With PBE, we obtain for a (110) slab of B2 nickel monoaluminide (12.1 Å thick film) a surface formation energy of 1.71 J m⁻². Calculations on a freestanding sheet of SnGeBi4Te8 (space group C2/m, no. 12) (1-layer-thick film) with GLLB-SC yield an orientationally averaged effective hole mass (harmonic average) of 0.642 m0. With r2SCAN0+D4, we obtain for MgCdZnO3 (space group P3m1, no. 156) a theoretical maximum bandgap in the neighbourhood of the Fermi energy of 3.641 eV and a theoretical gap between the highest occupied and lowest unoccupied levels of 3.641 eV. With PBE, we obtain for the (110) surface of W (space group Im-3m) (6.7 Å film) a work function Φ of 4.83 eV. In the lab, it shows a work function of 5.25 eV (bcc, (110) face, thermionic emission). Calculations on a neutral vacant O site (VO) (next to 2 Ir and 1 W) in IrWO5 (space group Amm2, no. 38) (28-atom host supercell) with r²SCAN yield a mean radial displacement of the defect's first coordination shell (positive outward) of -0.172 Å and a greatest distance moved by any host atom of 0.259 Å. Calculations on a neutral Ga-on-Pd antisite in Pd3Ga7 (space group Im-3m) (40-atom cell) with r²SCAN yield a density of states within about 0.4 eV of the Fermi energy of 0.201 states/eV per atom. With MACE-MPA-0+D3(BJ) (machine-learned potential), we obtain for a (11-20) slab of Al2CTe (space group R3m, no. 160) (3.6 Å thick film) a surface formation energy of 0.69 J m⁻². With PBE, we obtain for a freestanding sheet of GaN (gallium(III) nitride) an electron affinity χ of 3.12 eV. Calculations on Ti2CrN3 (space group Immm, no. 71) with LDA yield a net spin moment of 0.31 Bohr magnetons per atom. With PBEsol, we obtain for a neutral vacant Sn site (VSn) in SnSi2 (space group Cm, no. 8) (30-atom supercell, Sn-rich conditions) (remark: doubtful: it includes the strain energy of another functional's geometry) a formation energy E_f of 3.41 eV. Calculations on TaWMo (space group I4mm) with PBE yield a density of states within about 0.4 eV of the Fermi energy of 0.445 states/eV per atom. Calculations on a (010) slab of TiTaW2 (space group Cmm2, no. 35) (9.0 Å thick film) with PBE yield a work function Φ of 4.73 eV. With PBE, we obtain for a neutral vacant O site (VO) (site 2 of 2) in Mg2ZnO3 (space group Immm, no. 71) (30-atom host supercell) a mean radial displacement of the defect's first coordination shell (positive outward) of -0.045 Å and a greatest distance moved by any host atom of 0.270 Å. With HSEsol, we obtain for F on the O site (FO) (site 1 of 2) in Pb2TiRuO6 (space group I4/m, no. 87) (doped with 16.7% fluorine) a M_tot per cell of 1 μ_B and a largest local spin magnetic moment μ_spin of 0.599 μ_B. Calculations on Nb4S3Se2Te3 (space group Pm, no. 6) with PBE+D3(BJ) yield a crystallographic density Dx of 6.447 g/cm^3, a mean nearest-neighbour (NN) spacing of 2.555 Å, a lattice parameter a of 5.991 Å, a unit cell dimension b of 3.398 Å, a lattice constant c of 12.90 Å and a conventional unit-cell parameter β of 98.60 degrees. With LDA, we obtain for MgCu2-type ZrFe2 a density of states within about 0.4 eV of the Fermi energy of 1.151 states/eV per atom, a spin polarization near the Fermi level of -16.52 % and a largest local spin magnetic moment μ_spin of 1.483 μ_B. In the lab, it shows an ordered moment of 2.11 μB (for Fe, leaving out a diffuse negative magnetisation, at 4.2 K, by polarised neutron diffraction, on a single crystal). With vdW-DF-cx, we obtain for CdTe (cadmium telluride) a VRH shear modulus G of 12.01 GPa, a Young's modulus (Voigt–Reuss–Hill average) of 33.21 GPa, a single-crystal elastic constant C11 of 56.32 GPa, a single-crystal elastic constant C12 of 42.39 GPa, a single-crystal elastic constant C44 of 17.30 GPa and a ν (Hill average) of 0.382. Measurements on it find a shear modulus of 14.2 GPa, a Young's modulus of 37 GPa (zincblende), a C11 of 52.5 GPa, a C12 of 37.4 GPa (293 K), a C44 of 19.6 GPa (zinc blende) and a Poisson's ratio of 0.41 (zincblende). Calculations on a (100) slab of monoclinic cobalt monogermanide (11.4 Å thick film) with MS2 (remark: doubtful: it includes the strain energy of another functional's geometry) yield a surface formation energy of 2.12 J m⁻². Calculations on a neutral Zn-on-Cd antisite defect (ZnCd) in CdZnSn2O6 (space group R3, no. 146) (pure-element reservoirs, 40-atom supercell) with PBEsol yield a formation energy E_f of -0.35 eV. With PBEsol, we obtain for a neutral vacant Ni site (VNi) in Na2NiO2 (space group Immm, no. 71) (35-atom host supercell) a theoretical maximum bandgap in the neighbourhood of the Fermi energy of 0.792 eV and a theoretical gap between the highest occupied and lowest unoccupied levels of 0.000 eV. Calculations on ordered CdSe0.5Te0.5 (space group P3m1, no. 156) with SevenNet-0 (machine-learned potential) yield a volume per atom of 33.1 Å3/atom. With PBEsol, we obtain for MgZnTe2 (space group P3m1) a lattice parameter a of 4.400 Å, a lattice constant c of 7.303 Å, a crystallographic density Dx of 4.677 g/cm^3, a mean nearest-neighbour (NN) spacing of 2.672 Å and an average distance from Te to its 4 nearest neighbors of 2.711 Å. Calculations on a (001) slab of rock-salt zinc(II) oxide (6.5 Å thick film) with PBE yield an ionisation energy of 5.16 eV. Experiment gives ZnO (P63mc) an ionisation energy of 7.92 eV. Calculations on ZnSnAs2 (zinc tin arsenide) (space group R3m, no. 160) with r²SCAN yield a lattice parameter a of 4.153 Å and a lattice constant c of 20.33 Å.